[PBEsol] rhombohedral Mg4Ge3Se5Te2 (R3m, No. 160), -2% biaxial strain in the (0001) plane: calculated min. direct gap = 0.928 eV
[HSE06] tetragonal Sc-Ti-Ni compound ScTiNi2 (P4/mmm, No. 123): density of states within about 0.2 eV of the Fermi energy = 0.573 states/eV per atom, mean Fermi velocity ⟨vF⟩ = 5.601 10⁵ m/s
[r²SCAN] rhombohedral Ta8NiC4S8 (R-3m, No. 166), +1% biaxial strain in the (0001) plane: density of states within about 0.4 eV of the Fermi energy = 0.250 states/eV per atom, DOS spin polarization near EF = -14.13 %, largest single-site spin moment (m_max) = 1.194 μ_B
[HSEsol] trigonal Hg2Zn4SeTe5 (P3m1, No. 156): calculated band gap = 0.42 eV
[evGW0@r2SCAN] monoclinic AgCNS (C2/c, No. 15), +1.5% uniaxial strain along [100]: calculated band gap = 3.92 eV [measured: AgCNS (C2/c): band gap = 3.4 eV (powder, nanostructure, diffuse reflectance)]
[mBJ] SiH4 (I-43m): E_onset (α = 10 μm⁻¹) = 9.743 eV, reflectance at 589 nm = 2.349 %, 589 nm refractive index = 1.362, k at 589 nm = 0.000, 193 nm refractive index = 1.481, k at 193 nm = 0.000
[LDA] orthorhombic Pd-Au-Cu-Sn compound Pd6AuCu2Sn3 (Pmmm, No. 47), -0.75% biaxial strain in the (010) plane: density of states within about 0.4 eV of the Fermi energy = 0.453 states/eV per atom
[HISS] rhombohedral lead cadmium tin sulfide (Pb2CdSnS4) (R-3m, No. 166): calculated band gap = 0.95 eV